Simulation summary

r²SCAN gives NdNiGe3 (space group I4mm) a volume of 18.4 Å³/atom. r²SCAN, against HSE06's band edges gives a hydrogen self-interstitial in OsZn2H6 (space group P21/c) a defect's donor level, below the conduction-band bottom of 0.88 eV, an interstitial hydrogen's acceptor level above the valence-band top of 2.10 eV and a defect's deepest level, from the nearer band edge of 0.88 eV. r²SCAN-D4 gives K on Al in CHA-type silica with 2 Ge a binding of N2 of 27.3 kJ/mol, a binding of CO2 of 45.9 kJ/mol and a largest sphere that passes of 3.6 Å. r²SCAN gives erbium dialuminide (ErAl2) (space group P6/mmm) an energy of formation of -0.54 eV/atom. PET-MAD, on a structure that it relaxed and DFT didn't predicts that a (51-1)-oriented surface of ReRh6Ir4 (space group C2/m) has an adsorption energy of N by a learned potential, which relaxed the structure of -0.97 eV, an adsorption energy of O by a learned potential, which relaxed the structure of -0.46 eV and an adsorption energy of N less that of O by a learned potential, which relaxed the structure of -0.51 eV. r²SCAN predicts that AcPd2In (space group Pnma) has a volume of 23.4 Å³/atom. Our DFT code (r²SCAN) predicts that Ge, doped with 10^19.9 cm⁻³ Ga and 10^20.7 cm⁻³ Sn, grown at 900 °C (remark: in holes, at the solubility limit) has a log10 of the doping limit per cm³ of 20.95. PBE predicts that La2Fe (space group P42/mnm) has a density of 6.26 g/cm³, an energy above competing phases of 142 meV/atom, a cohesive energy of 4.32 eV/atom and a states at Fermi level of 0.63 per eV per atom. r²SCAN gives BaOsF6 (space group R-3) an elongation of the equilibrium shape of 1.72, a flatness of the equilibrium shape of 1, a share of the equilibrium shape on its main form of face of 70 %, a mean surface energy of the equilibrium shape of 0.30 J/m², a formation energy of a 5 nm particle of -2.790 eV per atom and a sphericity of the equilibrium shape of 0.87. band alignment in G0W0 (on r²SCAN's bands) predicts that a (110)-oriented surface of TlSrF5 (space group C2/c) has an ionisation energy by G0W0 of 10.17 eV and an electron affinity by G0W0 at the most stable face of 4.00 eV. r²SCAN predicts that a (211)-oriented surface of Cr3Si-type Mo3Sn has a surface energy of 2.32 J/m2. HSE06 predicts that Ag3VTe4 (space group P-43m) has a calculated band gap of 1.21 eV. r²SCAN+rVV10 gives monazite-type LaAsO4 (space group P21/c) a hole mass in the heaviest direction of 7.28 mₑ, a holes' distance to the next band at their edge of 0.35 eV, an electrons' least distance to the next band, among the states near their edge of 0.39 eV, a holes' least distance to the next band, among the states near their edge of 0.09 eV, a distance from the electrons' edge to the other spin's of 0.00 eV and a distance from the holes' edge to the other spin's of 0.00 eV. r²SCAN predicts that rhombohedral aluminum carbide has a volume of 11.5 Å³/atom. Measurements on it find a volume of 11.42 Å³/atom (diffraction). r²SCAN+rVV10 gives BaTlGeH (space group P3m1) a net moment of 0.00 μB/atom. r²SCAN gives Dy2NiCu2Si5 (space group P4mm) a volume of 15.6 Å³/atom. r²SCAN predicts that NdNiSi2 (space group Cmcm) has a volume of 17.2 Å³/atom. VASP (PBEsol with hybrid band edges) gives CuScO2 with Mg impurities at 10^16 cm⁻³, obtained under growth conditions of T = 700 °C, anion share 0 and Cu share 0.5 a log10 of the holes per cm³ of 16.97, a log10 of the compensating charge per cm³ of 16.1, a log10 of the solubility per cm³ of 19.21 and a supersaturation of -0.909 eV. r²SCAN+rVV10 gives 3R-molybdenum disulfide (space group R3m) a net moment of 0.00 μB/atom. HSE06+D3 predicts that cubic boron arsenide has a calculated least direct gap of 4.15 eV, a density of 5.40 g/cm³ and an energy above competing phases of -17 meV/atom. Experiment gives it a smallest direct gap of 4.12 eV (zinc blende, 300 K, spectroscopic ellipsometry) and a density of 5.22 g/cm³ (zincblende, 300 K). r²SCAN gives NaCu3Ge2O6 (space group C2/m) a density of 5.69 g/cm³ and a cohesive energy of 4.48 eV/atom. r²SCAN+rVV10 gives a (001)-oriented surface of Sc2Pt2Hg (space group P4mm) a surface energy of 0.85 J/m2. PBE predicts that Li2BaLaGe3 (space group Cmcm) has a volume of 24.1 Å³/atom. r²SCAN predicts that Pd2Pt2Te (space group Cmcm) has an energy above competing phases of 70 meV/atom and a states at Fermi level of 1.05 per eV per atom. VASP (PBEsol with hybrid band edges) predicts that aluminum-doped 4H-SiC with a doping concentration of 10^20.4 cm⁻³, grown at 2025 °C, an anion share of 1 and a hydrogen pressure of 10^−0.5 bar (remark: hydrogen from H2 or its compound with the anion, whichever gives it the lower chemical potential) has a log10 of the holes per cm³ of 18.00, an acceptor level of 0.354 eV and a supersaturation of 0.192 eV. r²SCAN+rVV10 predicts that KLaAsCl (space group P4/mmm) has an energy of formation of -1.86 eV/atom. r²SCAN gives RaThN2 (space group R-3m) a calculated band gap of 0.22 eV. r²SCAN predicts that Pd2InAl (space group P21) has a density of 9.10 g/cm³, a cohesive energy of 4.26 eV/atom and a states at Fermi level of 0.297 per eV per atom. the study of doping limits (r²SCAN, against HSE06's band edges) gives rock-salt BaO (space group Fm-3m) a p-type doping limit above the valence-band top of 0.26 eV and a n-type doping limit below the conduction-band bottom of -0.85 eV. PBEsol gives In4PAs3 on AlGa3Sb4 at +0.6% strain, anion first a size of the barrier's strain of 2.08 %. r²SCAN gives a (0001)-oriented surface of MgGaB3 (space group R-3m) a work function of 5.04 eV. RPBE gives a (01-11)-oriented surface of ZrCu2P2 (space group P-3m1) an adsorption energy of H by RPBE of 0.75 eV.